First-principles data

Compound  Space group  System  Method  Calculated minimum direct energy gap [eV]  experimental value
ordered Ge0.375Si0.625  R3m  -  r²SCAN  1.312  -
Ca2PF  R-3m  -  HSE06@PBE  1.813  -
indium monotelluride  -  2D form  HSE06@PBE  2.348  -
PbSnF2Cl2  P4mm  -  PBE  3.124  -
ordered Zr0.5Ti0.5O2  P-4m2  -  PBE  2.467  Zr0.5Ti0.5O2 (alloy, Pbcn): band gap 3.65 eV (diffuse reflectance at room temperature)
Hf1 O6 Sn2 Zr1  Pmm2  on the lattice of Ge2ZrHfO6  optB88-vdW  2.184  -
Sr2HfZrO6  Fm-3m  at 15 GPa  r2SCANh  5.120  -
ilmenite-type zinc metastannate  R-3  -  PBE  1.648  optical gap 3.7 eV (at an unstated temperature, by optical absorption)